DFT results

CaCo2Ga2 [I4/mmm, No. 139] (lattice parameters set to CaCo2Si2 values) was studied in HISS+SOC, where its theoretical electronic band gap equals 0.00 eV.
MgPb3S2Se2 [R-3m, No. 166] was studied in B1WC, where its theoretical electronic band gap equals 0.74 eV.
Within TASK, CaIn2Te4 [I422, No. 97] (-4.5% biaxial strain in (001), no Poisson relaxation) is found to have a theoretical electronic band gap of 1.27 eV.
Within hybrid DFT (HSE06), ScIn3AlN5 [Imm2, No. 44] ((001) plane strained biaxially by +1%) is found to have a theoretical electronic band gap of 1.55 eV.
AuCuGaAl [F-43m, No. 216] (lattice parameters set to NiCuGaAl values) was studied in hybrid DFT (HSE06), where its theoretical electronic band gap equals 0.00 eV.
Within hybrid DFT (HSE06), Mn3N2 [I4/mmm, No. 139] is found to have a theoretical electronic band gap of 0.00 eV.
In5As2P2Sb [P1, No. 1] (P1-type order, 67% pairs of dissimilar atoms) was studied in hybrid DFT (HSE06), where its theoretical electronic band gap equals 0.75 eV.
Within PBEsol+DMFT, NiAu3InBi [P3m1] is found to have a theoretical electronic band gap of 0.00 eV.
Ir3Te2 [R32] (on the lattice of Pt3Te2) was studied in DFT (r2SCAN), where its theoretical electronic band gap equals 0.00 eV.
Within BEEF-vdW, SrCaMo2O8 [I-4] is found to have a theoretical electronic band gap of 3.55 eV.
Hf4ZrRh [P4/mmm] (-1% uniaxial strain along [001]) was studied in DFT (r2SCAN), where its theoretical electronic band gap equals 0.00 eV.
Within PBE0, Ag2PbSiO4 [I-4, No. 82] (external pressure of 16 GPa) is found to have a theoretical electronic band gap of 3.08 eV.
Within mTASK, Ta2S8ICl [C2] is found to have a theoretical electronic band gap of 0.00 eV.
CoAuCuBi3 [P-3m1] (at 1.5 GPa) was studied in DFT (PBEsol), where its theoretical electronic band gap equals 0.00 eV.
Within DD-r2SCANH, C17H10N5O8Se4 [P-1] (remark: doubtful: the k-mesh, or the interpolation on it, may be too coarse) is found to have a theoretical electronic band gap of 1.58 eV.
Within PBEsol+DMFT, Mn2RuPd6 [Fmmm] is found to have a theoretical electronic band gap of 0.00 eV.
Within PBEsol+D3, SrLa2Te2F4 [I4/mmm] is found to have a theoretical electronic band gap of 0.81 eV.
Ti6CuTe2 [P-62m, No. 189] (lattice parameters set to Zr6CuTe2 values) was studied in hybrid DFT (HSE06), where its theoretical electronic band gap equals 0.00 eV.
Within rVV10, S2As2O9 [P21/c, No. 14] (external pressure of 0.5 GPa) is found to have a theoretical electronic band gap of 4.00 eV.
Rb2TlCl5 [I4mm, No. 107] was studied in DFT (LDA), where its theoretical electronic band gap equals 2.14 eV.
Within hybrid DFT (HSE06), HfTi3C2Se2 [P3m1] is found to have a theoretical electronic band gap of 0.00 eV.
Within hybrid DFT (HSE06), cubic RbPbCl3 is found to have a theoretical electronic band gap of 2.81 eV.
RhSn4 [P3121, No. 152] (+2% biaxial strain in (11-20), no Poisson relaxation) was studied in DFT (PBEsol), where its theoretical electronic band gap equals 0.00 eV.
Experiment gives unstrained NbS2 (2H, P63/mmc) a band gap of 0 eV (a metal, no gap). NbS2 [P63/mmc] (-3% uniaxial strain along [11-20]) was studied in HSE06+D3(BJ), where its theoretical electronic band gap equals 0.00 eV.
C4Cl6Ge2O4Ru [P21/c, No. 14] (external pressure of 1 GPa) was studied in HSE06+D3, where its theoretical electronic band gap equals 4.37 eV.
B6P5As [Cm, No. 8] (sheared by +3.38% between the [001] and [010] axes) was studied in BEEF-vdW, where its theoretical electronic band gap equals 1.01 eV.
Experiment gives Mo (Im-3m) a band gap of 0 eV (a metal, no gap). Mo was studied in hybrid DFT (HSE06), where its theoretical electronic band gap equals 0.00 eV.
Experimentally, unstrained HfO2 (P21/c) has a band gap of 5.9 eV. HfO2 [Pbcn, No. 60] (-1.5% [001] uniaxial strain) was studied in GW (G₀W₀@r2SCAN), where its theoretical electronic band gap equals 6.81 eV.
Within vdW-DF3-opt1, In2B2N3As [Imm2, No. 44] is found to have a theoretical electronic band gap of 0.00 eV.
As measured, unstrained YVO4 (I41/amd) has a band gap of 3.8 eV. Within DFT (PBEsol), scheelite-type YVO4 ((100) plane strained biaxially by -2.4%) is found to have a theoretical electronic band gap of 2.61 eV.
Within HSEsol, EuPtAl2 [Cmcm, No. 63] is found to have a theoretical electronic band gap of 0.00 eV.
VPt3Se6Te2 [P3m1, No. 156] (+1% [11-20] uniaxial strain) was studied in r2SCAN+D3(BJ), where its theoretical electronic band gap equals 0.00 eV.